Simulation summary

SrSn5 [P6/mmm], same cell size and shape as SrIn5 by PET-OMAD-S (machine-learned potential) (remark: without LO-TO splitting) -> ω_max(Γ) 147 cm⁻¹
Y2Ni2GeSi [P-6m2], same cell size and shape as La2Ni2GeSi by r²SCAN (remark: without LO-TO splitting) -> ω_max(Γ) 293 cm⁻¹
PdAg3N [Pm-3m] by r²SCAN+rVV10 -> volume 15.1 Å³/atom
ReAlSi [I4mm] by SOGGA -> E_f -0.56 eV atom⁻¹
VTa5Pt2 [P-4m2] by r²SCAN -> density of states within about 0.2 eV of the Fermi energy 0.845 states/eV per atom, spin polarisation in the vicinity of the Fermi level 16.44 %, maximum spin magnetic moment on a single atom 1.219 μ_B
Pd2Si3 [P6_3/mmc] by LDA -> volume 15.3 Å³/atom
ordered ZnSe0.5Te0.5 [P3m1] by PET-OMAD-S (machine-learned potential) -> volume 25.2 Å³/atom
Ir3Li [P4/mmm] by vdW-DF-cx -> average Fermi velocity 4.684 10⁵ m/s
Na2YKI5Br [P1] by HSE06 -> density ρ 3.484 g cm⁻³, average nearest-neighbor distance ⟨dNN⟩ 3.043 angstrom, length of lattice vector a 8.035 angstrom, b 8.028 angstrom, c lattice constant 8.664 angstrom, mean K-site bond distance (CN = 3) 3.411 angstrom
wurtzite GaP, +2.4% biaxial strain parallel to (10-10) by PBEsol -> volume 20.8 Å³/atom [measured: unstrained GaP (F-43m): volume = 20.24 Å³/atom (diffraction)]
InAlO3 [R3m], +1.5% uniaxial strain along [11-20], other dimensions held by r²SCAN -> average nearest-neighbor distance ⟨dNN⟩ 1.941 angstrom, smallest first-neighbour distance of indium 2.166 angstrom, maximum first-shell In–neighbour separation r_max 2.200 angstrom
TiCrRu6 [P4/mmm] by revTPSS (remark: doubtful: it includes the strain energy of another functional's geometry) -> E_f -0.03 eV atom⁻¹
TaRh2 [P-1] by SevenNet-0 (machine-learned potential) -> volume 15.4 Å³/atom
Y2CuZnAs2O2 [P-4m2], +2.4% biaxial strain parallel to (110) by r²SCAN -> lowest zone-center optical phonon frequency (negative if imaginary) 40.68 cm⁻¹
AgCu [Pm-3m] by MACE-MPA-0 (machine-learned potential) -> volume 15.1 Å³/atom
Ag2Cu [I4/mcm] by PBEsol -> density of states within about 0.2 eV of the Fermi energy 0.316 states/eV per atom
θ-TaN [P-6m2], -1.5% biaxial strain in the (10-10) plane by r²SCAN -> c lattice constant 2.841 angstrom, density ρ 15.37 g cm⁻³, average nearest-neighbor distance ⟨dNN⟩ 2.201 angstrom, smallest first-neighbour distance of tantalum 2.201 angstrom, maximum first-shell Ta–neighbour separation r_max 2.220 angstrom, strain perpendicular to the (10-10) plane 0.816 % [measured: unstrained TaN (P-6m2): a = 2.94, c = 2.89 Å (single crystal, single-crystal XRD); unstrained TaN (hexagonal, P-62m): density = 14.1 g/cm³ (directly measured, not X-ray density)]
BeZn2S3 [Imm2] by PET-OMAD-S (machine-learned potential) (remark: without LO-TO splitting) -> ω_max(Γ) 548 cm⁻¹
RuCoNiAl3 [P4mm] by PBEsol -> volume 12.1 Å³/atom
AlP [P42/mnm], on the lattice of AlAs by r²SCAN -> lowest zone-center optical phonon frequency (negative if imaginary) 80.40 cm⁻¹
brownmillerite Ba2In2O5, uniaxially strained by +2.4% along [100] by r²SCAN+D4 -> ε∞ (isotropic average) 4.170, orientationally averaged refractive index in the long-wavelength limit 2.042
BaCaZn2In2 [P-3m1] by PET-OMat-S (machine-learned potential) -> volume 28.1 Å³/atom
KClF6 [R-3], uniaxially strained by +2.25% along [11-20] by HISS -> theoretical minimum direct band gap 4.903 eV
Pb4SSeTe2 [Pmm2] by HSE06 -> theoretical minimum direct band gap 0.805 eV, mh* (harmonic average over directions) 0.120 m0
TiCo2Ni [P4/mmm] by MACE-MPA-0 (machine-learned potential) (remark: without LO-TO splitting) -> ω_max(Γ) 289 cm⁻¹
CaBa4Se3S2 [Cm], on the lattice of CaPb4Se3S2 by r²SCAN (remark: without LO-TO splitting) -> ω_max(Γ) 272 cm⁻¹
ZnGePAs [R3m] by optB86b-vdW -> theoretical energy gap 0.00 eV
HfTaNb2Ge2 [I4mm] by HSE06 -> lowest zone-center optical phonon frequency (negative if imaginary) 81.79 cm⁻¹
Hf2ZrRh [P4/mmm], -0.8% uniaxial strain along [110] by HSE06 -> theoretical energy gap 0.00 eV
Ba2NiZn [R3m] by HSE06 (remark: without LO-TO splitting) -> ω_max(Γ) 139 cm⁻¹
ordered W0.5Mo0.5N [Amm2] by PBEsol (remark: without LO-TO splitting) -> ω_max(Γ) 591 cm⁻¹
CaOsPtSi2 [I-4m2] by r²SCAN -> volume 16.9 Å³/atom